Calculated properties

| Crystal | Space group | Case | Functional | Remark | Result | measured |
|---|---|---|---|---|---|---|
| SnNb2O6 | C2/c | - | GW (G0W0 from r2SCAN) | - | calculated maximum gap around the Fermi energy 3.226 eV; calculated ε(lowest unoccupied) − ε(highest occupied) 3.226 eV | band gap = 2.3 eV |
| tetragonal Rb2MnF5 | P4/mmm, No. 123 | cobalt on the manganese site, 1 out of 4 | BEEF-vdW | doubtful: the moment doesn't fit the electron count, so bands are partly filled on this k-mesh | calculated maximum gap around the Fermi energy 0.497 eV; calculated ε(lowest unoccupied) − ε(highest occupied) 0.000 eV | - |
| orthorhombic Cs2PdSeTe | Imm2, No. 44 | neutral copper at an interstitial site, calculated in a cell of 35 atoms | HSE | - | calculated maximum gap around the Fermi energy 1.513 eV; calculated ε(lowest unoccupied) − ε(highest occupied) 0.000 eV | - |
| melilite-type Ba2MgGe2O7 | - | tin on the germanium site, 1 out of 4 | r2SCAN+rVV10 | - | calculated maximum gap around the Fermi energy 3.806 eV; calculated ε(lowest unoccupied) − ε(highest occupied) 3.806 eV | - |
| thortveitite-type scandium digermanate | - | cobalt on the germanium site, 1 out of 8 | HSE | - | calculated maximum gap around the Fermi energy 3.143 eV; calculated ε(lowest unoccupied) − ε(highest occupied) 3.143 eV; net μ_spin per cell 5 Bohr magnetons; largest on-site spin moment 3.220 Bohr magnetons | - |
| rhombohedral ZrGe4SiN8 | R3m, No. 160 | - | DD-r2SCANH | - | calculated maximum gap around the Fermi energy 2.766 eV; calculated ε(lowest unoccupied) − ε(highest occupied) 2.766 eV | - |
| triclinic RaGa2SiSe6 | P1, No. 1 | neutral selenium self-interstitial, calculated in a cell of 30 atoms | HSEsol | - | calculated maximum gap around the Fermi energy 2.641 eV; calculated ε(lowest unoccupied) − ε(highest occupied) 2.641 eV | - |
| scheelite strontium tungsten oxide | I41/a, No. 88 | - | HSE | - | calculated maximum gap around the Fermi energy 6.072 eV; calculated ε(lowest unoccupied) − ε(highest occupied) 6.072 eV | - |
| tetragonal Ga7As2Sb5 | I-4m2, No. 119 | neutral gallium vacancy (site 3 of 4), calculated in a cell of 28 atoms | HSE | - | calculated maximum gap around the Fermi energy 0.367 eV; calculated ε(lowest unoccupied) − ε(highest occupied) 0.000 eV | - |
| monoclinic FeSeS | P21/c, No. 14 | neutral iron vacancy, calculated in a cell of 24 atoms | HSE | - | calculated maximum gap around the Fermi energy 1.305 eV; calculated ε(lowest unoccupied) − ε(highest occupied) 0.271 eV | - |
| orthorhombic dibarium silicate | - | indium on the silicon site, 1 out of 4 | DD-RSH-CAM | doubtful: a hybrid seldom loses a moment, so this one has probably kept a false state from its start | calculated maximum gap around the Fermi energy 4.201 eV; calculated ε(lowest unoccupied) − ε(highest occupied) 0.000 eV; net μ_spin per cell 0.000 Bohr magnetons; largest on-site spin moment 0.000 Bohr magnetons | - |
| M'-lutetium orthotantalate | P2/c, No. 13 | vanadium on the tantalum site, 1 out of 4 | HSE | - | calculated maximum gap around the Fermi energy 3.883 eV; calculated ε(lowest unoccupied) − ε(highest occupied) 3.883 eV | - |
| Ca3SnF2 | Cmcm | - | RS-DDH | - | calculated maximum gap around the Fermi energy 1.481 eV; calculated ε(lowest unoccupied) − ε(highest occupied) 1.481 eV | - |
| lithium niobate-type zinc metagermanate | - | rhenium on the germanium site, 1 out of 8 | GGA-PBEsol | - | calculated maximum gap around the Fermi energy 1.675 eV; calculated ε(lowest unoccupied) − ε(highest occupied) 0.000 eV | - |
| rhombohedral Al6C3N2 | R-3m, No. 166 | arsenic on the aluminum site (next to 3 C), 1 out of 18 | r2SCAN+rVV10 | doubtful: the moment doesn't fit the electron count, so bands are partly filled on this k-mesh | calculated maximum gap around the Fermi energy 1.705 eV; calculated ε(lowest unoccupied) − ε(highest occupied) 0.000 eV | - |
| triclinic CsAg3Br6 | P1, No. 1 | neutral silver self-interstitial, calculated in a cell of 30 atoms | r²SCAN | - | calculated maximum gap around the Fermi energy 2.111 eV | - |
| monoclinic BaSiP2O8 | C2/m, No. 12 | antimony on the phosphorus site, 1 out of 8 | GGA-PBEsol | doubtful: the cell isn't fully relaxed | calculated maximum gap around the Fermi energy 3.428 eV; calculated ε(lowest unoccupied) − ε(highest occupied) 3.428 eV | - |
| InAl7P4As4 | Pm | Si substituting for P (site 2 of 4), 1 in 16 | HSE | - | calculated maximum gap around the Fermi energy 2.122 eV; calculated ε(lowest unoccupied) − ε(highest occupied) 0.000 eV | - |
| monoclinic ordered Hg0.5Zn0.5S | Pm, No. 6 | neutral sulfur-on-mercury antisite (site 1 of 3), calculated in a cell of 24 atoms | r²SCAN | - | calculated maximum gap around the Fermi energy 1.144 eV; calculated ε(lowest unoccupied) − ε(highest occupied) 1.144 eV | - |
| rhombohedral Sr3La4O9 | R3, No. 146 | neutral oxygen vacancy (site 2 of 3), calculated in a cell of 32 atoms | HSE | - | calculated maximum gap around the Fermi energy 2.626 eV; calculated ε(lowest unoccupied) − ε(highest occupied) 0.948 eV | - |
| cubic barium holmium niobate (Ba2HoNbO6) | Fm-3m, No. 225 | - | B3LYP | - | calculated maximum gap around the Fermi energy 4.841 eV; calculated ε(lowest unoccupied) − ε(highest occupied) 4.841 eV; largest on-site spin moment 3.923 Bohr magnetons | - |
| Ba2LaRuO6 | P-1 | - | B1WC | not the ground state | calculated maximum gap around the Fermi energy 1.858 eV; calculated ε(lowest unoccupied) − ε(highest occupied) 1.858 eV; largest on-site spin moment 2.108 Bohr magnetons | ordered moment = 1.96 μB (powder, for Ru, neutron diffraction) |
| gamma-trigermanium tetranitride | Fd-3m, No. 227 | - | HSE | - | calculated maximum gap around the Fermi energy 3.439 eV; calculated ε(lowest unoccupied) − ε(highest occupied) 3.439 eV | - |
| CaMg2S3 | Immm | - | r2SCANh | - | calculated maximum gap around the Fermi energy 4.184 eV; calculated ε(lowest unoccupied) − ε(highest occupied) 4.184 eV | - |